baddeleyite-type TiO2 (space group P21/c) (on the lattice of VO2) was studied in PBEsol, where its computed band gap equals 2.09 eV. As measured, unstrained TiO2 (phase not stated) has a band gap of 3.0 eV (bulk).
Within r2SCAN, ordered CuBS1.5Se0.5 (space group Pc) is found to have a computed band gap of 1.80 eV.
Within HSE06, ScIrCoGe (space group F-43m) (at 20 GPa) is found to have a computed band gap of 0.00 eV.
Within r2SCAN, Cu2Sb-type MnAlGe (space group P4/nmm) (-1.5% biaxial strain in the (001) plane) is found to have a computed band gap of 0.00 eV. As measured, unstrained MnAlGe (P4/nmm) has a band gap of 0 eV (metallic, no gap).